Calculated properties

Task: estimate the PET-MAD-S 1.6 (machine-learned potential) result for Ga2Al2P3Sb [R3m].
Answer: E_form -0.5 eV atom⁻¹

Q: What does DFT-LDA give for trigonal InAl2NAs2 [P3m1]?
A: The E_form is -0.5 eV atom⁻¹.

Task: estimate the MACE-MPA-0 (machine-learned potential) result for trigonal In4N3P [P3m1].
Answer: E_form 0.1 eV atom⁻¹

Q: What does DFT (PBEsol) give for rhombohedral perovskite KNbO3?
A: The E_form is -2.6 eV atom⁻¹.
Measurements on KNbO3 (orthorhombic perovskite, Amm2) find a formation enthalpy of -1336 kJ/mol, or -2.769 eV/atom (powder, 298 K, oxide melt solution calorimetry with thermochemical cycle).